First-principles data

tetragonal Mo1 Ru6 Ti1 (P4/mmm) was studied in PET-OMat-S (machine-learned potential), where its elastic constant C44 equals 146.7 GPa, its ν_VRH equals 0.305, its longitudinal sound velocity v_l (polycrystalline) equals 6.066 km s⁻¹, its transverse elastic wave velocity in the polycrystal equals 3.216 km s⁻¹ and its Θ_D (elastic) equals 440.9 K.
tetragonal Ag1 Pt1 Sc2 (P4/mmm) was studied in TM (remark: doubtful), where its electronic density of states near the Fermi level (within about 0.2 eV) equals 0.692 states/eV per atom.
Within MACE-MPA-0 (machine-learned potential), GdSiO (C2/m) (+2% uniaxial strain along [11-20]) is found to have a highest Γ-point phonon frequency of the simulation cell of 465.9 cm^-1, a strain energy of 3.358 meV atom⁻¹ and a uniaxial stress (+ tensile, − compressive) of 3.002 GPa.
Within DFT (PBEsol), trigonal C1 N3 Nb2 Ta2 (P3m1) is found to have a room-temperature resistivity of 61 micro-ohm cm.
Within DFT (r2SCAN), monoclinic Mg2 O8 Pb1 Sn1 Zn2 (C2/m) (at the lattice parameters of Mg2Zn2SnGeO8) (remark: without LO-TO splitting) is found to have a highest-frequency Γ mode without LO–TO splitting of 700 cm^-1.
monoclinic F4 Nb1 (P21/c) (at the lattice parameters of VF4) was studied in DFT (r2SCAN), where its electronic density of states near the Fermi level (within about 0.4 eV) equals 0.484 states/eV per atom.
Within HISS, hexagonal Co1 Ge1 (P6/mmm) is found to have a cell volume per atom of 13 Å³/atom.
Cd3GeI8 (R-3m) (+1% biaxial strain in the (0001) plane, other dimensions held) was studied in rVV10, where its frequency of the lowest Γ-point optical mode (negative values denote imaginary frequencies) equals 32.98 cm^-1.
beta-InSe (uniaxial [1-100] strain of -1%) was studied in r2SCAN+D3(BJ), where its cell volume per atom equals 30 Å³/atom.
GaAl4Sb5 (I-4m2) was studied in DFT (PBEsol), where its cell volume per atom equals 29 Å³/atom.
Within TM, tetragonal Au2 Ba1 Ga1 Zn1 (I-4m2) is found to have a cell volume per atom of 22 Å³/atom.
orthorhombic C1 Si1 Sn1 (Imm2) was studied in hybrid DFT (HSE06), where its formation enthalpy equals 0.6 eV/atom.
Within rVV10, trigonal Hf1 Mo1 O8 W1 (P3m1) (remark: doubtful: it relaxed to a cell whose proportions differ from the given one's by over 8%) is found to have a hole effective mass m_h* harmonically averaged over directions of 3.084 m_e, a highest Γ-point phonon frequency of the simulation cell of 999.7 cm^-1 and a mixing enthalpy with respect to P-3m1 HfW2O8 and P-3m1 HfMo2O8 of 0.244 meV atom⁻¹.
trigonal Si2 Te3 (P-31m) was studied in DFT (r2SCAN), where its electronic density of states near the Fermi level (within about 0.4 eV) equals 0.294 states/eV per atom.
tetragonal Cu1 Ti1 Zr2 (P4/mmm) was studied in TASK, where its electronic density of states near the Fermi level (within about 0.2 eV) equals 0.676 states/eV per atom and its average v_F equals 3.100 10⁵ m/s.
rhombohedral Cl6 Ga1 In2 Rb1 (R3) was studied in DFT (PBEsol), where its mass density equals 3.312 g cm⁻³, its mean nearest-neighbour distance equals 2.588 angstrom, its lattice constant a equals 7.621 angstrom, its length of lattice vector c equals 17.87 angstrom and its average distance from the Ga site to its 6 nearest neighbors equals 2.379 angstrom.
Within DFT (PBEsol), monoclinic Ag1 S2 Sc1 (C2) is found to have a cell volume per atom of 19 Å³/atom.
Within DFT (PBEsol), trigonal As1 In6 P2 Sb3 (P3m1) is found to have a cell volume per atom of 30 Å³/atom.
Within hybrid DFT (HSE06), monoclinic As1 I2 Mg4 P1 (P2/m) is found to have a transverse elastic wave velocity in the polycrystal of 2.396 km s⁻¹ and a Θ_D (elastic) of 274.8 K.
orthorhombic As2 Au2 Ca1 Sr1 (Imm2) was studied in hybrid DFT (HSE06) (remark: doubtful: it includes the strain energy of another functional's geometry), where its mixing enthalpy with respect to P63/mmc SrAuAs and P63/mmc CaAuAs equals 8.170 meV atom⁻¹.
TaNb3V4Al4 (Pmm2) (+1% biaxial strain in the (001) plane) was studied in DFT (r2SCAN) (remark: without LO-TO splitting), where its highest-frequency Γ mode without LO–TO splitting equals 509 cm^-1.
rhombohedral Hf2 Ir1 Mn3 (R-3m) was studied in WC (remark: not the ground state), where its net magnetization equals 0.9 μ_B/atom.
Within rVV10, rhombohedral Pb3 Se2 Sn1 Te2 (R3m) is found to have an average electron effective mass of 0.12 m_e.
Within DFT (r2SCAN), TiCu3Al2 (P4/mmm) (remark: without LO-TO splitting) is found to have a highest-frequency Γ mode without LO–TO splitting of 305 cm^-1.
Within HISS+SOC, rhombohedral Ba1 O8 Se2 Sr1 (R-3) is found to have a B_0 of 43 GPa.
Within PBEsol+DMFT, trigonal C1 Mo1 N1 Ta1 (P-3m1) is found to have a largest lasting magnetic moment of any d shell in the paramagnetic regime of 0.040 μ_B, a max. d-shell μ_inst of 1.728 μ_B and a quasiparticle mass renormalisation of 1.087.
Within rev-vdW-DF2, monoclinic As1 Li2 P1 Zn2 (Cm) (uniaxially strained by +2.4% along [100], zero transverse strain) is found to have a theoretical direct band gap of 0.837 eV.
tetragonal Al1 Mg4 Sn1 (P4/mmm) was studied in DFT (r2SCAN), where its phonon-limited basal-plane resistivity at 300 K equals 14.37 micro-ohm cm, its ρ_ph(300 K) along c equals 17.81 micro-ohm cm, its electron-phonon coupling constant λ equals 0.286 and its average distance an electron travels between collisions at 300 K equals 13.87 nm.
orthorhombic ordered Bi2Te1.5S1.5 (Pmn21) (+0.75% [010]/[100] shear strain) was studied in DFT (LDA), where its theoretical electronic band gap equals 0.6 eV. Measurements on unstrained Bi2Te1.5S1.5 (alloy, R-3m) find a band gap of 0.2 eV (ARPES at 10-80 K).
rhombohedral Au2 Ga4 Sc1 (R-3m) was studied in HSE12s, where its cell volume per atom equals 18 Å³/atom.
Within r2SCAN-L, orthorhombic Mo1 V1 (Cmmm) is found to have an electronic density of states near the Fermi level (within about 0.2 eV) of 0.935 states/eV per atom and an average v_F of 4.885 10⁵ m/s.
Within PET-OMat-S (machine-learned potential), Mo3W (Fm-3m) is found to have a frequency of the lowest Γ-point optical mode (negative values denote imaginary frequencies) of 165.7 cm^-1.